Computed values

When AcCu₃Zn₂ in #191 is calculated with DFT (r2SCAN), the volume per atom is 17.3 Å³ per atom. When KTeF5 in Pbcm is calculated with DFT (r2SCAN), the volume per atom is 17.3 Å³ per atom. Experimentally, KTeF5 (Pbcm) has a volume of 17.39 Å³/atom (diffraction). When Ge₆HeNb₁₀ in #162 (no spin) is calculated with DFT (r2SCAN), the volume per atom is 16.1 Å³ per atom. When Ni₂P₂Tm in #139 is calculated with DFT (r2SCAN), the volume per atom is 13.6 Å³ per atom. We ran DFT (r2SCAN) on F₇GaPbSr in #12 and found that its volume per atom is 14.8 Å³ per atom. When PPd₅Sb in #123 is calculated with BEEF-vdW, the volume per atom is 16.5 Å³ per atom. When iridium monoboride (IrB) in #63 is calculated with DFT (r2SCAN), the volume per atom is 10.3 Å³ per atom. We ran DFT (r2SCAN) on AgBa₂Pt in #11 and found that its volume per atom is 33.0 Å³ per atom. We ran DFT (r2SCAN) on lead hafnate (PbHfO₃) in #33 and found that its volume per atom is 14.1 Å³ per atom. Measurements on PbHfO3 (Pbam) find a volume of 14.12 Å³/atom (diffraction). When CsOs₄P₄Th in #123 is calculated with DFT (PBE), the volume per atom is 20.5 Å³ per atom. We ran r²SCAN+D4 on yttrium oxybromide (YOBr) in #129 and found that its volume per atom is 20.5 Å³ per atom. We ran DFT (r2SCAN) on VWSi4 in P6422 and found that its volume per atom is 13.0 Å³ per atom. We ran DFT (PBE) on CsInNi₅Se₂ in #123 and found that its volume per atom is 18.2 Å³ per atom. We ran r²SCAN+rVV10 on Ni₉S₈ in #225 and found that its volume per atom is 14.5 Å³ per atom. We ran DFT (PBE) on anti-NiAs-type niobium nitride and found that its volume per atom is 10.7 Å³ per atom. Experimentally, it has a volume of 10.55 Å³/atom (diffraction). When Pt2NiAl in P4/mmm is calculated with DFT (r2SCAN), the volume per atom is 13.5 Å³ per atom. We ran DFT (r2SCAN) on B₄Ir₄Sm in #86 and found that its volume per atom is 12.8 Å³ per atom. We ran DFT (PBE) on α-cadmium sulfate in #31 and found that its volume per atom is 13.1 Å³ per atom. Experiment gives it a volume of 12.12 Å³/atom (diffraction). When Al₈Cu₄Ni₃ in #221 is calculated with DFT (PBE), the volume per atom is 13.3 Å³ per atom. When Ca3La8N9H2 in C2/m is calculated with r²SCAN+rVV10, the volume per atom is 17.8 Å³ per atom. When BaFe₂PrSi₆ in #99 (no spin) is calculated with DFT (r2SCAN), the volume per atom is 17.5 Å³ per atom. We ran DFT (r2SCAN) on B₇Cd₂Ni₇ in #74 and found that its volume per atom is 9.5 Å³ per atom. We ran DFT (PBEsol) on β-lithium nitride and found that its volume per atom is 8.4 Å³ per atom. Measurements on Li3N (P6/mmm) find a volume of 11.36 Å³/atom (diffraction). When AcGeIn in #156 is calculated with DFT (r2SCAN), the volume per atom is 29.6 Å³ per atom.